crystal	space group	functional	V/N [Å3/atom]	observed
perovskite strontium stannate	Pnma	rigid-ion Morse (force field)	13.4	volume = 13.13 Å³/atom (diffraction)